Simulation summary

* ZnMn2O4 (space group I41/amd): r2SCAN+U a 5.721 Å, cell length c 9.265 Å [measured: a = 5.722 Å (hetaerolite)]
* rock-salt MgO: revTPSS a 4.226 Å [measured: a = 4.2 Å (rock salt, powder XRD)]